First-principles data

Formula; Space group; System; Functional; Remark; Result; expt.
Ge3Si3N8; C2; -2.4% uniaxial strain along [001]; DFT-LDA; -; "strain-induced change in total energy 3.759 meV atom⁻¹; uniaxial stress σ (positive in tension) -4.787 GPa"; -
SnVSrBaO₆; P3m1, trigonal; -; DFT (PBE); -; enthalpy of formation -2.25 eV/atom; -
Cd₄Mg₂S₃Se₃; P3m1, trigonal; at 4 GPa; DFT (PBEsol); -; V/N 24.1 Å3/atom; -
tin zinc oxide SnZnO₂; P3m1, trigonal; -; DFT-LDA; doubtful: it includes the strain energy of another functional's geometry; enthalpy of formation -1.42 eV/atom; -
zinc-blende GaSb; -; -; rSCAN; -; bulk modulus B 49 GPa; bulk modulus = 56.14 GPa (298 K, isothermal)
CaLi₄B₂O₆; Pnnm, orthorhombic; +3% (100) biaxial strain; DFT (PBE); -; V/N 10.6 Å3/atom; -
gallium aluminum selenide GaAlSe₃; R3̄c, rhombohedral; -; DFT (PBEsol); -; "unit-cell edge length a 6.478 Å; length of lattice vector c 17.78 Å; ρ_calc 5.144 g cm⁻³; average nearest-neighbor distance ⟨d_NN⟩ 2.396 Å"; -
Ge2SiC; P3m1; at 1.5 GPa; GFN1-xTB (tight binding); -; V/N 17.5 Å3/atom; -
ordered Hf₀.₅Zr₀.₅Se₂; P4̄m2, tetragonal; -; PET-OMAD-S (machine-learned potential); -; lowest Γ-point phonon frequency excluding acoustic modes (imaginary reported as negative) -49.08 cm-1; -
ScAlN2; P3m1; -; DFT (PBEsol); -; V/N 12.3 Å3/atom; -
BiBa₂SbS₆; C2/m, monoclinic; uniaxial [100] strain of +4.5%; DFT (PBE); -; calculated energy band gap 0.00 eV; -
wurtzite AlN; P63mc; -; PET-OMat-S (machine-learned potential); without LO-TO splitting; ω_max(Γ) 708 cm-1; AlN (F-43m): highest zone-centre phonon = 646 cm⁻¹ (film, infrared spectroscopic ellipsometry)
InFeO3; R-3c; -; SevenNet-0 (machine-learned potential); -; lowest Γ-point phonon frequency excluding acoustic modes (imaginary reported as negative) -152.1 cm-1; -
VMnB4; Pmmm; -2.4% biaxial strain in the (100) plane; DFT (PBE); -; magnetic moment 0.25 Bohr magnetons per atom; -
Ga5AlP6; Cm; -; DFT (PBE); -; V/N 20.9 Å3/atom; -
L12-ordered CuAu₃; -; +0.5% (001) biaxial strain; DFT (PBE); doubtful; mean density of states in a window of roughly ±0.2 eV centred on E_F 0.263 states/eV per atom; -
BN; Fmm2, orthorhombic; -; DFT-LDA; -; ΔE relative to P6̄m2 2.30 meV atom⁻¹; -
CoSb₆Te₂; P6̄2m, hexagonal; in the unit cell of CoAs₆Te₂; DFT-LDA; -; "average nearest-neighbor distance ⟨d_NN⟩ 2.725 Å; average distance from the Sb site to the atoms in its nearest-neighbour shell 2.637 Å"; -
ZrTiAs2; P3m1; P3m1 order with 23% unlike pairs; DFT (PBE); doubtful: it includes the strain energy of another functional's geometry; ΔE relative to the P6̄m2 ordered structure (27% unlike pairs) 1.794 meV atom⁻¹; -
intermetallic PbSn; R3̄m, rhombohedral; -3% (101̄0) biaxial strain; DFT (PBE); -; "unit-cell edge length a 3.587 Å; length of lattice vector c 16.78 Å; ρ_calc 9.085 g cm⁻³; average nearest-neighbor distance ⟨d_NN⟩ 3.370 Å; shortest Sn–neighbor distance in the first coordination shell 3.370 Å; longest Sn bond length in the first coordination shell 3.587 Å"; -
SnBi2Te4; Fmmm; -; GFN1-xTB (tight binding); -; V/N 30.4 Å3/atom; -
Ta; Fm3̄m, cubic; -; DFT (PBEsol); -; "mean density of states in a window of roughly ±0.2 eV centred on E_F 1.202 states/eV per atom; mean Fermi velocity ⟨v_F⟩ 5.714 10⁵ m/s; E − E_bcc 265.7 meV atom⁻¹"; -
Ti2N2O; Cmc21; -; r2SCAN meta-GGA; doubtful; hole conductivity effective mass (directional harmonic mean) 1.848 m_0; -
molybdenum hafnium titanium oxide Mo₂HfTiO₈; Immm, orthorhombic; in the unit cell of Zr₂HfTiO₈; DFT (PBEsol); -; "average nearest-neighbor distance ⟨d_NN⟩ 2.036 Å; ⟨d_NN⟩ (Mo site, 6-fold coordination) 2.046 Å"; -